DFT results

MgSb2O6 in P42/mnm, +1.5% biaxial strain in the (001) plane by PET-OMat-S+D3(BJ) (machine-learned potential) → E_strained − E_unstrained 4.852 meV per atom, mean biaxial stress (tension positive) 4.437 GPa
hexagonal N₃Ta₂V in P6̄ by MACE-MPA-0 (machine-learned potential) → Voigt–Reuss–Hill shear modulus 68.12 GPa, Young's modulus (Voigt–Reuss–Hill average) 186.9 GPa, C11 329.4 GPa, C12 247.7 GPa, C13 149.8 GPa, C33 437.2 GPa
orthorhombic Cd₂MnO₄ in Fmmm by PBE → magnetization M 0.00 Bohr magnetons per atom
hexagonal-diamond germanium by PBEsol (remark: without LO-TO splitting) → highest phonon wavenumber at q = 0 (without LO–TO splitting) 291 cm⁻¹ [observed: highest zone-centre phonon 299 cm⁻¹ (4-layer polytype, powder, Raman)]
trigonal MoReSSe₃ in P3m1 by SCAN → electronic density of states near the Fermi level (within about 0.2 eV) 0.544 states/eV per atom
Sr3HfTi2O9 in P4/mmm, -1.6% biaxial strain in the (110) plane by r²SCAN → cell length a 3.984 Å, c lattice constant 11.70 Å, ρ 6.093 g/cm³, nearest-neighbor distance averaged over all atoms 2.111 Å, shortest Ti nearest-neighbour distance 1.895 Å, longest center-to-vertex distance in the Ti coordination polyhedron 1.992 Å
orthorhombic CoFeNiPt in Pmmm, -1% uniaxial strain parallel to [010] by PBE → electronic density of states near the Fermi level (within about 0.2 eV) 0.673 states/eV per atom, spin polarisation near the Fermi level -39.49 %, largest atomic spin magnetic moment 2.883 μB
rhombohedral GaN₅Sc₂Y₂ in R3m by LDA → hole conductivity effective mass (directional harmonic mean) 0.592 m_0